Crystal	Symmetry	Method	Result	observed
tetragonal TiH2	-	DFT-PBE	density of states within about 0.2 eV of the Fermi level 0.521 states/eV per atom; energy relative to the fluorite structure -0.66 meV/atom	-
HAlO2	Pmn21	DFT-PBEsol	volume 7.0 Å³/atom	volume 7.05 Å³/atom (diffraction)